Calculated properties

Calculations on CrO₃ (space group Ama2, no. 40) ([001] axis strained uniaxially by -1.5%) with PBE+D3(BJ) yield a low-frequency dielectric constant of 7.
Calculations on hexagonal LaCl₃ with DFT-PBEsol yield a low-frequency dielectric constant of 9. When LaCl3 (P63/m) is measured, the static permittivity is 9.56 (hexagonal, single crystal, along c, 82 K, IR reststrahlen reflection fit).
With DFT-PBEsol, we obtain for AlBO₃ (space group R3̄c, no. 167) (in the GaBO₃ lattice) a low-frequency dielectric constant of 10.
With DFT (LDA), we obtain for cubic perovskite MgKF₃ (space group Pm3̄m, no. 221) a low-frequency dielectric constant of 6. Experiment gives MgKF3 (Pm-3m) a static permittivity of 5.39 (single crystal, infrared reflectivity at room temperature).